Task: estimate the PBEsol result for In_Ga⁰ (site 1 of 3) in InGa3Al2N6 (indium gallium aluminum nitride) [#156] (36-atom cell, from the pure elements).
Answer: E_form 1.50 eV

Q: What does PBE give for SnGe7Si2 [#160]?
A: The formation energy from the elements is 0.06 eV per atom.

Q: What does HSE06@PBE give for Cd2SSe(11-20) surface [#160] (8.4 Å film)?
A: The conduction band minimum below the vacuum level is 4.05 eV.

Task: estimate the PET-MAD-S 1.6 (machine-learned potential) result for HfTiSe4 (hafnium titanium selenide) [#141].
Answer: volume per atom 26.0 Å3/atom

As measured, TiO2 (I41/amd) has a volume of 12.01 Å³/atom (diffraction).
Q: What does PET-MAD-S 1.6 (machine-learned potential) give for anatase (titanium dioxide)?
A: The volume per atom is 11.3 Å3/atom.

Q: What does PBEsol+D3(BJ) give for the (110) surface of SrCaTe2 [P4/mmm] (9.7 Å film)?
A: The surface energy γ is 0.63 J/m^2.

Q: What does PET-OMat-S (machine-learned potential) give for the (110) surface of ScCoTe (scandium cobalt telluride) [#216] (6.3 Å film)?
A: The surface energy γ is 1.08 J/m^2.

Q: What does PBE+D3(BJ) give for an atomically thin sheet of ZrPI [#156] (2 layers) (remark: doubtful)?
A: The conduction band minimum below the vacuum level is 5.86 eV.

In experiments on bulk ZnSe (zincblende, F-43m), the band gap is 2.67 eV.
Q: What does PBE give for the (110) surface of zinc-blende ZnSe [F-43m] (6.1 Å film)?
A: The calculated smallest direct gap is 1.913 eV.

Task: estimate the HSE06 result for W2S3Se [#10].
Answer: calculated energy band gap 1.35 eV

Q: What does PBE+D3(BJ) give for NbSSe [#160]?
A: The near-Fermi-level density of states (DOS, window half-width ≈ 0.2 eV) is 0.885 states/eV per atom and the ⟨v_F⟩ is 2.321 10⁵ m/s.

Q: What does PET-MAD-S 1.6 (machine-learned potential) give for ZrTiS4 (zirconium titanium sulfide) [#7]?
A: The volume per atom is 18.8 Å3/atom.

Task: estimate the PBE result for the (010) surface of PtPdSi2 (platinum palladium silicide) [#26] (17.8 Å film).
Answer: near-Fermi-level density of states (DOS, window half-width ≈ 0.2 eV) 0.420 states/eV per atom

Q: What does PBE+D3(BJ) give for an atomically thin sheet of BiSbTe3 [#160] (2 layers)?
A: The mean nearest-neighbor separation is 3.056 Å, the thickness d from the bottommost to the topmost atom is 17.58 Å and the average interlayer distance d is 10.11 Å.

Task: estimate the r²SCAN+D3(BJ) result for ZrHfSi2O8 [#119].
Answer: calculated largest gap near E_F 5.327 eV and calculated HOMO-LUMO gap 5.327 eV

Measurements on WS2 (R3m) find an ionisation energy of 5.74 eV (film, 1 layer).
Q: What does HSE03 give for an atomically thin sheet of rhombohedral tungsten disulfide (4 layers) (remark: doubtful)?
A: The valence band maximum below the vacuum level is 5.21 eV.

Q: What does PBE give for Na substituting for Hf in HfZr2N3 [P-3m1] (25% Na)?
A: The unit-cell parameter a is 3.249 Å, the c is 16.09 Å, the average distance from the impurity site to the 6 nearest atoms is 2.583 Å and the ΔV_atom/V_atom is 2.214 %.

Q: What does Stillinger-Weber (force field) give for the (11-20) surface of 4H-ZnS [P63mc] (9.6 Å film)?
A: The surface energy γ is 1.19 J/m^2.

Task: estimate the MS2 result for 6R-CaSi2 [R-3m].
Answer: near-Fermi-level density of states (DOS, window half-width ≈ 0.4 eV) 0.140 states/eV per atom

Task: estimate the PBE+D3(BJ) result for an atomically thin sheet of MoWS2Te2 [#6] (1 layer).
Answer: work function Φ 4.78 eV

Q: What does r2SCAN give for the (001) surface of rutile GeO2 [P42/mnm] (5.8 Å film)?
A: The conduction band minimum below the vacuum level is 5.73 eV.

Q: What does revTPSS give for hafnium silicon selenide(100) surface [#129] (7.2 Å film)?
A: The valence band maximum below the vacuum level is 4.65 eV.

Task: estimate the HSE06 result for an atomically thin sheet of Si3H (with F for the outermost H).
Answer: conduction band minimum below the vacuum level 5.57 eV

Task: estimate the SevenNet-0 (machine-learned potential) result for In4S3 (indium sulfide) [#58].
Answer: G_H 11.47 GPa, VRH Young's modulus 29.87 GPa and largest normal-mode wavenumber at the simulation cell's Brillouin-zone center 253.0 cm-1